DFT (PBEsol) predicts that SnCdPAs [I2₁2₁2₁] has a lowest optical-branch frequency at the BZ center (negative for an imaginary mode) of 47.16 1/cm, an average κL at 300 K of 10.89 W/mK and an average κL at 300 K (isotopically pure) of 11.20 W/mK.

DFT (LDA) predicts that Al₈Pt₃Hg [Pm-3m] has a volume of 17.5 Å^3/atom.

PET-OMAD-S+D3(BJ) (machine-learned potential) gives Cu₂NaKSe₂ [P-3m1] a K0 of 47 GPa.

DFT (r2SCAN) predicts that AgNa₃F₃Br [Pm-3m] has a volume of 17.0 Å^3/atom.

HISS+SOC gives Pb6HgSTe6 [R3m] (remark: doubtful: this method may have relaxed the cell to another structure than the given one) an effective mass of electrons of 0.31 m_0.

PBEsol+SOC gives Co₃Al₃Ta₂ [C222] a magnetic moment per atom of 0.18 μB/atom.

r2SCAN+D3(BJ) predicts that CuLaAs [P6₃/mmc] has a N(E) within ~0.2 eV of EF of 0.712 states/eV per atom.

DFT (PBEsol) gives Cu₆IrSc [Fm-3m] a volume of 12.7 Å^3/atom.

DFT (r2SCAN) predicts that Ir₄SrBaGe₄ [Cmmm] has an E_form of -0.69 eV/atom.

r2SCAN+D3(BJ)-ATM predicts that ScBi₃S₃Te₃ [Pm] has a volume of 29.6 Å^3/atom.

PET-OMAD-S+D3(BJ) (machine-learned potential) gives Ca₂NaSbO [P4/mmm] a lowest optical-branch frequency at the BZ center (negative for an imaginary mode) of 133.3 1/cm, an average κL at 300 K of 6.228 W/mK, a phonon thermal conductivity perpendicular to the c-axis at 300 K of 6.459 W/mK, a lattice contribution to the c-axis thermal conductivity at 300 K of 5.766 W/mK and an average κL at 300 K (isotopically pure) of 6.311 W/mK.

DFT (PBEsol) gives BeHgC₄N₄S₄ [I-4] (remark: without LO-TO splitting) a highest phonon wavenumber at q = 0 (without LO–TO splitting) of 2192 1/cm.

r2SCAN+D3(BJ) predicts that beta-V₂O₅ ((001) plane strained biaxially by -2.4%) has a unit-cell edge length a of 6.116 Å, a b-axis length of 3.450 Å, a unit-cell edge length c of 7.330 Å, a crystal density of 3.905 g cm⁻³, a ⟨dNN⟩ of 1.677 Å and a shortest O nearest-neighbour distance of 1.560 Å. Experiment gives V2O5 (beta, monoclinic high-pressure polymorph, P21/m) a = 7.114 Å (powder, crystal structure data from earlier work, on the paper's own axes). Experiment gives unstrained V2O5 (Pmmn) a density of 3.357 g/cm³.

hybrid DFT (HSE06) predicts that Al₃B₃As₄Sb₂ [P3m1] ((0001) plane strained biaxially by -0.75%) has a theoretical band gap of 0.00 eV.

PET-OMAD-S (machine-learned potential) gives IrGe [P6₃/mmc] a K0 of 199 GPa.

DFT (r2SCAN) predicts that Pb₃Ca₂BaS₆ [C2/m] has a static dielectric constant of 34.2.

DFT (r2SCAN) predicts that CdGeN₂ [I-42d] has a unit-cell edge length a of 4.920 Å, a unit-cell edge length c of 8.624 Å, a crystal density of 6.778 g cm⁻³ and a ⟨dNN⟩ of 1.964 Å.

HSEsol gives α-NaFeO2-type SrHfN2 [R-3m] (-2% biaxial strain in the (0001) plane) a theoretical direct gap Eg,dir of 1.693 eV.

PET-OMat-S (machine-learned potential) predicts that zinc-blende ZnS [F-43m] has an average κL at 300 K of 33.25 W/mK and an average κL at 300 K (isotopically pure) of 37.21 W/mK. In experiments on ZnS (F-43m), the thermal conductivity is 27 W/(m K) (cubic, single crystal, undoped).

OFR2 gives ZnRuNbHf [I4/mmm] an E_form of -0.25 eV/atom.

LDA (VWN) gives VTaGe4 [C2/m] a N(E) within ~0.2 eV of EF of 0.363 states/eV per atom.

r2SCAN+SOC gives BiLa₃As₂ [Immm] an E_form of -1.63 eV/atom.

MACE-MPA-0 (machine-learned potential) predicts that V₃Ta₂Ge [R-3m] has a stiffness matrix element C44 of 97.64 GPa, a Hill-averaged Poisson ratio of 0.290, a speed of sound (longitudinal, polycrystalline) of 5.316 km/s, a polycrystalline transverse sound velocity of 2.892 km/s and a Debye temperature from elastic constants of 388.7 K.

r2SCAN+rVV10 gives Ni₅Ta [F-43m] (-1.2% axial strain in the [111] direction) a N(E) within ~0.2 eV of EF of 0.695 states/eV per atom.